Formula, Space group, lab value, Functional, Result
tetragonal CuK3O3(1 0 0) surface, P42/mnm, -, r²SCAN+U, surface energy 0.41 J m-2
tetragonal AlMoP, I4mm, -, r2SCAN, mean atomic volume 13.8 Å3/atom
chalcopyrite AlAgSe2, -, "band gap = 2.7 eV (powder, diffuse reflectance)", r²SCAN+rVV10, theoretical band gap Eg 1.77 eV
Cd2NiMnO4, P2/c, -, r²SCAN+U, theoretical band gap Eg 0.40 eV